DFT results

1. MoSCl (space group #216): HSE06 calculated band gap 1.87 eV
2. BaPdF6 (space group #166): r2SCAN calculated band gap 2.52 eV
3. LaMgBeH7 (space group #19): HSE06 calculated band gap 3.66 eV
4. KPbSb (space group #194): HSE06 calculated band gap 0.34 eV
5. ordered Zr0.5Ti0.5Ni2Si2 (space group #123): r2SCAN calculated band gap 0.00 eV
6. trigonal Y2O2S: r2SCAN calculated band gap 3.41 eV; vs lab value: band gap 4.6 eV
7. Ho6RhAu2 (space group P-62m): r2SCAN (remark: 4f levels left out) calculated band gap 0.00 eV
8. Lu2MnPd2 (space group #64): r2SCAN calculated band gap 0.00 eV
9. ordered RbI0.8Br0.2 (space group #38): HSE06 calculated band gap 4.69 eV
10. CsBaPS4 (space group #11): PBE calculated band gap 2.60 eV
11. Ra3Dy4O9 (space group #143): HSE06 (remark: 4f levels left out) calculated band gap 4.44 eV
12. CsZnSb (space group #194), start: HSE06: GW (G0W0 from HSE06) calculated band gap 1.38 eV